Calculated properties

With PET-MAD-S 1.6 (machine-learned potential), we obtain for CTaTiZn (space group R3m) a polycrystalline shear modulus in the Voigt-Reuss-Hill approximation of 73.90 GPa, a Young's modulus E in the Hill approximation of 189.8 GPa, an elastic tensor component C11 of 262.5 GPa, an elastic tensor component C12 of 81.63 GPa, an elastic tensor component C13 of 104.1 GPa and an elastic tensor component C33 of 214.7 GPa.
With WC, we obtain for GaMg (space group Pm-3m) a mean atomic volume of 19 Å³/atom. As measured, GaMg (I41/a) has a volume of 19.16 Å³/atom (diffraction).
Calculations on Ge2NbSn (space group Pmc21) with hybrid DFT (HSE06) yield a D(E) averaged from about 0.2 eV below to about 0.2 eV above E_F of 0.197 states/eV per atom, a polycrystalline shear modulus in the Voigt-Reuss-Hill approximation of 55.16 GPa, a Young's modulus E in the Hill approximation of 142.1 GPa, a ν_H of 0.288, a polycrystalline longitudinal elastic wave velocity v_l of 4.920 km/s and a v_t (polycrystal) of 2.685 km/s.
With DFT (r2SCAN), we obtain for HfPd2Pt (space group P4/mmm) a D(E) averaged from about 0.4 eV below to about 0.4 eV above E_F of 0.312 states/eV per atom, a maximum zone-centre vibrational frequency of the computational cell of 218.0 cm^-1 and an energy relative to the composition-weighted average of HfPd3 and HfPt3 in their Pm-3m forms of -24.84 meV/atom.
Calculations on Al2BRh6 (space group Fm-3m) with DFT (r2SCAN) yield a calculated band-gap energy of 0.0 eV.
Calculations on Br3CsIn (space group Imm2) (-1.5% biaxial strain in the (001) plane) with DFT (PBEsol) yield a static k value of 6.
With DFT (LDA), we obtain for MoNi6Zn (space group P4/mmm) (remark: doubtful: it includes the strain energy of another functional's geometry) a heat of formation of -0.2 eV per atom.
With hybrid DFT (HSE06), we obtain for VAl (space group Cmmm) a calculated band-gap energy of 0.0 eV.
With DFT (PBEsol), we obtain for CsLiO (space group P4/nmm) a heat of formation of -1.5 eV per atom.
Calculations on WC-type niobium mononitride (-3% uniaxial strain along [11-20]) with hybrid DFT (HSE06) (remark: without LO-TO splitting) yield a highest-frequency Γ mode without LO–TO splitting of 576 cm^-1.
With DFT (r2SCAN), we obtain for FrAu2CuS2 (space group C2/m) a cell parameter a of 9.441 Å, a unit-cell edge length b of 6.399 Å, a lattice parameter c of 5.996 Å, a calculated density of 6.840 g/cm³, a nearest-neighbor distance averaged over all atoms of 2.469 Å and a lattice angle β of the conventional cell of 93.42 degrees.
Calculations on InS6Y3 (space group R3) with DFT (PBEsol) yield an electron effective mass m* of 0.85 m0.
With optB88-vdW, we obtain for Al3Y2Zn (space group P3m1) a D(E) averaged from about 0.2 eV below to about 0.2 eV above E_F of 0.447 states/eV per atom.
With hybrid DFT (HSE06), we obtain for Al3As2P (space group I-4m2) (at 1 GPa) a calculated minimum direct energy gap of 2.528 eV.
With DFT (r2SCAN), we obtain for AgAlSSe3Zn2 (space group Cm) an average bond length from Se to its 4 closest atoms of 2.489 Å and an average bond length from S to its 4 closest atoms of 2.376 Å.
Calculations on hcp Ni (space group P63/mmc) (+3% shear strain between [1-100] and [11-20]) with DFT (r2SCAN) yield a softest optical mode frequency at q = 0 (negative if unstable) of 104.5 cm^-1.